Calculated properties

We ran r²SCAN+D3(BJ) on La2In2O2Se3S (Pmc21) and found that its electron effective mass m* is 0.36 m0.

We ran DD-r²SCANH on CaGaAlS4 (Cmcm) and found that its theoretical electronic band gap is 3.54 eV.

We ran DFT-r2SCAN on ScGa$_4$AlSb$_6$ (P3m1) (remark: doubtful) and found that its mean clamped-ion dielectric constant is 13.50 and its static refractive index n(0) averaged over directions is 3.674.

When Co$_2$HfSi$_2$ (I4/mmm) is calculated with DFT-r2SCAN, the V/N is 13.1 Å3/atom.

We ran DFT-PBEsol on Sc$_2$TaNbGe$_2$ (P$\bar{4}$m2) (remark: without LO-TO splitting) and found that its maximum zone-center phonon frequency (no LO-TO splitting) is 252 1/cm.

We ran DFT-r2SCAN on RbLiCdO$_2$ (P3m1) and found that its formation energy from the elements is -1.45 eV/atom.

When Cd$_6$Zn$_2$SSe$_7$ (P3m1) (+3% equibiaxial strain in (0001)) is calculated with HISS, the theoretical min. direct gap is 2.079 eV, the energy relative to the unstrained structure is 14.05 meV per atom and the average in-plane stress (σ$_{xx}$ + σ$_{yy}$)/2 (tensile > 0) is 2.736 GPa.

We ran PET-OMat-S (machine-learned potential) on Pb$_2$Sn$_2$Se$_2$STe (Cm) (remark: without LO-TO splitting) and found that its maximum zone-center phonon frequency (no LO-TO splitting) is 160 1/cm.

In experiments on unstrained ZrN (Fm-3m), the volume is 11.99 Å³/atom (diffraction). When B1 zirconium(III) nitride (-1.6% equibiaxial strain in (111)) is calculated with r²SCAN-L, the V/N is 11.9 Å3/atom.

Experiment gives Ni2Si (P63/mmc) a volume of 10.22 Å³/atom (diffraction). We ran DFT-r2SCAN on dinickel silicide (Ni$_2$Si) (Fm$\bar{3}$m) and found that its V/N is 12.1 Å3/atom.

When CsRbZn$_2$P$_2$ (P$\bar{3}$m1) is calculated with DFT-r2SCAN, the reciprocal of the direction-averaged inverse hole effective mass is 0.219 m0.

We ran DFT (LDA) on In4Al2PSb5 (P3m1) and found that its V/N is 30.4 Å3/atom.

When ordered Sn$_{0.5}$Ge$_{0.5}$ (Cm) is calculated with DFT-r2SCAN (remark: without LO-TO splitting), the maximum zone-center phonon frequency (no LO-TO splitting) is 240 1/cm.

When Cd2Be2S3Se (R3m) (-1.5% uniaxial strain along [1-100]) is calculated with DFT-r2SCAN, the energy relative to the unstrained structure is 1.017 meV per atom and the σ (uniaxial, tension positive) is -1.071 GPa.

We ran DFT-r2SCAN on Ti$_2$PdAu (Fm$\bar{3}$m) (using the Sc$_2$PdAu cell parameters) and found that its magnetic moment is 0.70 Bohr magnetons per atom.

We ran DFT-HSE06 on LiRuBr$_6$ (R$\bar{3}$) (remark: not the ground state) and found that its V/N is 27.8 Å3/atom.

We ran DFT-r2SCAN on Ca1 Li1 Rb1 Se2 (I$\bar{4}$m2, No. 119) and found that its electron effective mass m* is 0.31 m0.

We ran DFT-r2SCAN on Ca$_2$CdBi$_2$ (Cmc2$_1$) and found that its lowest zone-centre optic mode frequency (negative when imaginary) is 39.95 1/cm.

We ran revPBE0 on ordered In$_{0.4}$Al$_{0.6}$As (I$\bar{4}$m2) and found that its theoretical min. direct gap is 2.430 eV.

We ran DFT-PBEsol on RaNiBr$_6$ (R$\bar{3}$m) and found that its K$_0$ is 25 GPa.

We ran DFT (LDA) on Ga$_4$PAs$_2$Sb (R3m) and found that its formation energy from the elements is -0.25 eV/atom.

We ran TASK on La$_2$PdSi$_3$ (Pmm2) and found that its theoretical electronic band gap is 0.00 eV.

When Co$_4$Al$_3$Si (P4/mmm) is calculated with DFT-HSE06, the density of electronic states g(E) within roughly 0.2 eV on either side of the Fermi level is 0.259 states/eV per atom, the spin polarisation near the Fermi level is 17.31 % and the maximum spin magnetic moment on a single atom is 0.877 μB.

When NiSn (P6$_3$/mmc) (using the PtSn cell parameters) is calculated with DFT-r2SCAN, the lowest zone-centre optic mode frequency (negative when imaginary) is 83.04 1/cm.

When In$_2$Ga$_2$N$_3$As (P3m1) is calculated with DFT (LDA), the V/N is 15.7 Å3/atom.

We ran DFT-PBEsol on Mg$_2$HgTe$_3$ (Cc) and found that its theoretical electronic band gap is 1.21 eV.

When BaZrSi$_2$O$_7$ (C2) is calculated with MACE-MPA-0 (machine-learned potential), the formation energy from the elements is -3.15 eV/atom.

When GaOF (R3m) (at 6 GPa) is calculated with HSE12+SOC, the theoretical electronic band gap is 6.15 eV.

We ran DFT-r2SCAN on BaCaPBr (R3m) and found that its electron effective mass m* is 0.50 m0.

When MnAgZnIn (P4mm) is calculated with DFT-HSE06 (remark: without LO-TO splitting), the maximum zone-center phonon frequency (no LO-TO splitting) is 181 1/cm.

When Tl$_3$SO$_4$F (P$\bar{4}$3m) (using the Cs$_3$SO$_4$F cell parameters) is calculated with DFT (LDA), the theoretical min. direct gap is 2.275 eV.

We ran EAM (force field) on CuAl$_4$ (R$\bar{3}$m) and found that its VRH shear modulus G is 31.67 GPa, its E$_{VRH}$ is 84.64 GPa, its elastic modulus C$_{11}$ is 143.8 GPa, its elastic modulus C$_{12}$ is 72.03 GPa, its elastic modulus C$_{13}$ is 60.39 GPa and its elastic modulus C$_{33}$ is 111.5 GPa.